Computed values

Within HSE06+D3, monoclinic C9H3Cl2NO2S (C2/c) (P = 4.5 GPa) is found to have a conduction-band effective mass of 2.61 mₑ.
Within PBEsol+SOC, tetragonal CoPt6Sn (P4/mmm) is found to have a computed energy gap of 0.00 eV.
tetragonal In2B3N5 (I-4m2) was studied in LAK, where its volume equals 9.3 Å³/atom.
Ti2NbSiGe5 (C2) was studied in DFT-HSE06, where its volume equals 15.4 Å³/atom.
Within DFT-PBEsol, hexagonal MnCo3 (P63/mmc) is found to have an electronic density of states near the Fermi level (within about 0.2 eV) of 1.596 states/eV per atom and a largest local spin magnetic moment μ_spin of 0.552 μB. Experimentally, Co0.75Mn0.25 (alloy, Fm-3m) has an ordered moment of 0.6 μB (for Co, average moment).
tetragonal Mn3Pd3Pt2Ni2 (P4mm) was studied in PET-OMat-S (machine-learned potential), where its G_H equals 53.65 GPa, its VRH-averaged elastic modulus E equals 144.4 GPa, its C11 equals 221.0 GPa, its C12 equals 102.8 GPa, its C13 equals 143.8 GPa and its C33 equals 183.3 GPa.
Within r2SCAN+D3(BJ), C16H28CuN2O2 (C2/c) (-0.75% biaxial strain in the (100) plane) is found to have a magnetization M of 0.02 μB/atom.
monoclinic ordered Sn0.5Ge0.5Se0.25Te0.75 (Pm) (-0.8% [010] uniaxial strain) was studied in rev-vdW-DF2, where its strain energy per atom equals 0.241 meV atom⁻¹ and its longitudinal stress in uniaxial tension (+) or compression (−) equals -0.329 GPa.
orthorhombic TaWV2Se8 (Imm2) (FM) was studied in rVV10, where its electronic density of states near the Fermi level (within about 0.4 eV) equals 0.473 states/eV per atom, its spin polarization near the Fermi level equals -16.32 % and its largest local spin magnetic moment μ_spin equals 0.959 μB.
rhombohedral Sr3V2O8 (strontium orthovanadate) (R-3m) (-0.75% [1-100] uniaxial strain) was studied in MACE-MPA-0 (machine-learned potential), where its volume equals 14.7 Å³/atom. When unstrained Sr3V2O8 (R-3m) is measured, the volume is 14.10 Å³/atom (diffraction).
Within WC, trigonal ordered Zn0.875Hg0.125Se0.875Te0.125 (P3m1) (remark: doubtful: the gap is so narrow that the bands may be crossed or inverted) is found to have a computed energy gap of 0.10 eV.
Co5Ni (Cmmm) (+1.6% uniaxial strain along [100]) was studied in PBEsol+SOC, where its magnetization M equals 1.47 μB/atom.